First-principles data

When rock-salt NaCl [Fm-3m] is calculated with SCAN, the bulk elastic modulus is 31 GPa. Experiment gives it a bulk modulus of 24 GPa (rock salt).
We ran HSE06+D3 on catangasite (Ca3Ga3TaSi2O14) and found that its elastic stiffness constant C33 is 241 GPa, its elastic stiffness constant C44 is 35.2 GPa and its elastic stiffness constant C66 is 42.0 GPa. Measurements on it find a C33 of 225.1 GPa (impedance and pulse-echo), a C44 of 41.5 GPa (impedance and pulse-echo) and a C66 of 44.2 GPa (langasite type, single crystal, 298 K, resonance-antiresonance).
We ran G₀W₀@r2SCAN on SbTeI [C2/m] (on the r2SCAN+rVV10 structure) and found that its theoretical E_g^dir is 1.80 eV.
When IrSn2 [Fm-3m] is calculated with r2SCANh, the a is 6.339 Å. Experimentally, IrSn2 (Fm-3m) has a = 6.338 Å (fluorite type).
We ran PBE on KBiSe2 [R-3m] and found that its formation energy is -0.80 eV per atom.
We ran r2SCAN+rVV10 with independent particles and HSE06's gap, at 589 nm on α-cesium chloride (geometry: r2SCAN-rVV10) and found that its refractive index (RI) is 1.71 and its birefringence Δn is 0.000. As measured, CsCl (Pm-3m) has a refractive index of 1.712 (cubic, single crystal, at 300 nm, 298 K).
When CsCl-type AgLa is calculated with HSE06+D3, the rigidity modulus μ of the isotropic aggregate is 21.8 GPa, the polycrystalline Young's modulus E is 58.2 GPa, the polycrystalline Poisson's ratio ν is 0.336, the elastic stiffness constant C11 is 77.2 GPa, the elastic stiffness constant C12 is 50.2 GPa and the elastic stiffness constant C13 is 50.2 GPa. In experiments on it, the C11 is 60.3 GPa (270 K, elastic constant measurement) and the C12 is 43.2 GPa (270 K, elastic constant measurement).
When geikielite (magnesium metatitanate) [R-3] is calculated with r2SCAN, the a is 5.062 Å and the unit-cell edge length c is 13.903 Å. Measurements on MgTiO3 (R-3) find a = 5.054, c = 13.905 Å (geikielite, powder, 298 K, after cooling from 890 C, X-ray diffraction).
When Ba3Dy2P4S16 [Pbcn] is calculated with r2SCAN (remark: 4f levels left out), the theoretical E_g^dir is 2.76 eV.
When CsCl-type cesium iodide is calculated with r2SCAN, the rigidity modulus μ of the isotropic aggregate is 7.46 GPa. Measurements on it find a shear modulus of 7.1 GPa (cubic, 293 K, polycrystalline average calculated from single-crystal elastic data).
When monoclinic lanthanum orthophosphate is calculated with B3LYP, the elastic stiffness constant C33 is 157 GPa, the elastic stiffness constant C44 is 46.3 GPa and the elastic stiffness constant C66 is 45.7 GPa.
We ran revPBE+D3 on CoLi3MnNiO6 [C2] (remark: without LO-TO splitting) and found that its highest phonon wavenumber at q = 0 (without LO–TO splitting) is 584 cm-1.
We ran HSE06+D3 on cubic tin(II) telluride (remark: negative for an imaginary frequency, though too near zero to be told from a real one) and found that its zone-center transverse-optic mode frequency ω_TO is -14.9 cm-1. Experimentally, SnTe (Fm-3m) has a zone-centre TO phonon of 3.2 meV (rock salt, 4 K).
When BFeO4Pb [Pnma] is calculated with HSE06+D3 (remark: in its own antiferromagnetic order), the net magnetization is 0.00 μ_B/atom.
We ran HSE06 on BaPd(IO3)4 [P1] (on the r2SCAN structure) and found that its theoretical E_g^dir is 3.92 eV. When it is measured, the band gap is 1.97 eV (UV-vis diffuse reflectance).
We ran G₀W₀@PBE on orthorhombic Sb2Se3 [Pnma] (on the r2SCAN+rVV10 structure) and found that its theoretical band gap E_g is 1.38 eV. As measured, Sb2Se3 (Pnma) has a band gap of 1.2 eV (300 K).